Computed values

[HSE06+D3(BJ)] LuFBr2 (Immm): maximum zone-centre vibrational frequency of the computational cell = 523.6 cm-1
[PBEsol] FrLiCuPo2 (I-4m2): cell volume per atom = 31 Å^3/atom
[r²SCAN] Ta5NbN6 (P-62m): formation energy from the elements = -1.3 eV/atom
[r²SCAN] Cu2ZnGeS2Se2 (Fmm2): calculated band gap = 0.4 eV; vs experiment: Cu2ZnGeS2Se2 (alloy, I-4): band gap = 1.69 eV (film, external quantum efficiency edge)
[PBEsol] SrPb2Br5Cl (Cm), on the lattice of CaPb2Br5Cl: wavenumber of the lowest-lying optical phonon at the Brillouin zone centre (negative if imaginary) = 20.94 cm-1, orientationally averaged electronic relative permittivity εr,∞ = 4.401, zero-frequency electronic refractive index (directional average) = 2.098
[rev-vdW-DF2] LiIn2SbTe2 (I-4m2) (remark: doubtful: the gap is so narrow that the bands may be inverted): me* = 0.04 m₀
[r²SCAN] AgBiF4 (I4_1/amd), +1.6% biaxial strain in the (001) plane (remark: without LO-TO splitting): highest phonon wavenumber at q = 0 (without LO–TO splitting) = 416 cm-1
[PBEsol] ordered Ga0.2Al0.8N (I4/m): C13 = 172.7 GPa, C33 = 429.8 GPa, C44 = 287.9 GPa, ν_VRH = 0.183, polycrystalline longitudinal sound velocity = 10.51 km/s, transverse wave speed cT in a polycrystalline solid = 6.548 km/s
[HSE06] Na2PdPtP2S8 (Fmmm): calculated band gap = 2.2 eV
[r²SCAN] rutile tin dioxide, -2% biaxial strain in the (110) plane: strain perpendicular to the (110) plane = 0.795 %
[MACE-MPA-0 (machine-learned potential)] Zr2NiSi (P2_1/m): cell volume per atom = 18 Å^3/atom
[PBEsol] ScRhH6 (R-3m): wavenumber of the lowest-lying optical phonon at the Brillouin zone centre (negative if imaginary) = 42.97 cm-1
[PBEsol] magnesium pyrovanadate (Mg2V2O7) (C2/m): transverse wave speed cT in a polycrystalline solid = 3.628 km/s, Debye temperature from elastic constants = 528.2 K
[LDA] Al2CS (P-4m2), at 4.5 GPa: cell volume per atom = 14 Å^3/atom
[MEAM (force field)] FeNi4 (I4/m): cell volume per atom = 11 Å^3/atom
[rVV10] Sr3Lu4O9 (R3) (remark: doubtful: it includes the strain energy of another functional's geometry): formation energy from the elements = -3.4 eV/atom
[r²SCAN] GaGeSb (P-3m1) (remark: without LO-TO splitting): highest phonon wavenumber at q = 0 (without LO–TO splitting) = 249 cm-1
[SG4] Zr2AgIn (Cmmm): electronic DOS in a window of about ±0.4 eV centered on the Fermi energy = 0.779 states/eV per atom
[TASK] RbScSe2 (R-3m): me* = 0.86 m₀
[r²SCAN] BeAl2Te4 (I-4): cell parameter a = 5.883 Å, lattice parameter c = 11.81 Å, ρ = 4.659 g/cm³, nearest-neighbor distance averaged over all atoms = 2.528 Å
[r²SCAN] AlB3SbAs3 (Pm) (remark: doubtful): me* = 0.28 m₀
[HSEsol] CrAl (Pm-3m) (remark: not the ground state): cell volume per atom = 14 Å^3/atom
[PBEsol] K3NaN4Br2 (Cm), on the lattice of K3NaN4Cl2: wavenumber of the lowest-lying optical phonon at the Brillouin zone centre (negative if imaginary) = 56.80 cm-1
[HSEsol] Au2SbAsS4 (P1), -1% biaxial strain in the (010) plane: calculated band gap = 1.7 eV
[r²SCAN] Si3GeN4O2 (P1): orientationally averaged electronic relative permittivity εr,∞ = 3.344, zero-frequency electronic refractive index (directional average) = 1.829
[HSE06] YScCTe (P6_3mc): formation energy from the elements = -1.0 eV/atom
[r²SCAN+D4] AuAlS2 (Pccm): me* = 0.37 m₀
[r²SCAN] Cs2SCl6 (Fm-3m): me* = 0.69 m₀
[MACE-MPA-0 (machine-learned potential)] Mg2GeTe4 (I-42m): bulk modulus K = 22 GPa
[r²SCAN] Au (Fm-3m), -3% uniaxial strain along [001] (remark: doubtful: the k-mesh, or the interpolation on it, may be too coarse): energy relative to the unstrained structure = -0.448 meV/atom, uniaxial stress σ (positive in tension) = -0.385 GPa
[PBEsol] NaCaAsO4 (I-4): C33 = 70.73 GPa, C44 = 15.10 GPa, ν_VRH = 0.325, polycrystalline longitudinal sound velocity = 4.432 km/s, transverse wave speed cT in a polycrystalline solid = 2.258 km/s, Debye temperature from elastic constants = 290.7 K
[r²SCAN] orthorhombic LaYO3 (Pnma), +1.2% biaxial strain in the (001) plane: calculated minimum vertical band gap = 4.995 eV